Within LDA, chalcopyrite cadmium germanium phosphide is found to have an a-axis lattice constant of 5.653 Å and a lattice parameter c of 10.774 Å. Measurements on CdGeP2 (I-42d) find a = 5.741, c = 10.775 Å (chalcopyrite, 298 K). Within LDA, α-copper(I) thiocyanate is found to have an a-axis lattice constant of 6.375 Å, a lattice parameter b of 10.833 Å and a lattice parameter c of 6.967 Å. Experiment gives it a = 6.662, b = 10.994, c = 7.224 Å (diffraction, on the paper's own axes).